DFT results

According to DFT (PBE), ordered Sn1.5Ge0.5C (Pm, #6) has a volume of 20.4 Å³ per atom.
According to CHGNet 0.3.0 (machine-learned potential), Al4AsPSb2 (Pm) has a volume of 25.4 Å³ per atom.
At the PET-MAD-S 1.6 (machine-learned potential) level, cubic perovskite BaMoO3 (Pm-3m) (at 5 GPa) shows a volume of 12.8 Å³ per atom.
According to DFT (PBEsol), Sc4HfZrO10 (Amm2, #38) (-1% biaxial strain in the (001) plane) has a volume of 13.2 Å³ per atom.
At the r2SCAN meta-GGA level, BaSrTi2O6 (Fm-3m) (+2.4% biaxial strain in the (001) plane) shows a volume of 12.8 Å³ per atom.
According to PET-OMAD-S (machine-learned potential), antimony trifluoride (Pnma, #62) has a volume of 15.7 Å³ per atom. As measured, SbF3 (Ama2) has a volume of 16.76 Å³/atom (diffraction).
At the revPBE level, MgCdZn4O6 (P3m1, #156) shows a volume of 13.4 Å³ per atom.
According to SevenNet-l3i5 (machine-learned potential), Mo3TlTe3 (P6_3/m, #176) (-0.5% biaxial strain in the (10-10) plane) has a volume of 27.1 Å³ per atom. As measured, unstrained Mo3TlTe3 (P63/m) has a volume of 25.20 Å³/atom (diffraction).
According to MS2, BaSrOSe (P4/mmm, #123) (at 2 GPa) has a volume of 26.3 Å³ per atom.
According to DFT (PBEsol), zinc selenide (R3m, #160) has a volume of 22.3 Å³ per atom. Experiment gives ZnSe (F-43m) a volume of 22.55 Å³/atom (diffraction).
According to DFT (PBE), CuAu-ordered GaAlAs2 (P-4m2) has a volume of 23.7 Å³ per atom.
At the DFT (PBEsol) level, MoAl2 (I4/mmm, #139) shows a volume of 15.1 Å³ per atom.
At the DFT (PBE) level, sodium yttrium fluoride (R-3m, #166) shows a volume of 14.5 Å³ per atom.
At the PET-MAD-S 1.6 (machine-learned potential) level, CsCl-type ruthenium monosilicide shows a volume of 12.4 Å³ per atom.
At the DFT (PBEsol) level, SrPb3S2Se2 (R-3m, #166) shows a volume of 27.4 Å³ per atom.
At the DFT (PBE) level, Pb3Zr2TiO9 (Cm, #8) shows a volume of 14.3 Å³ per atom.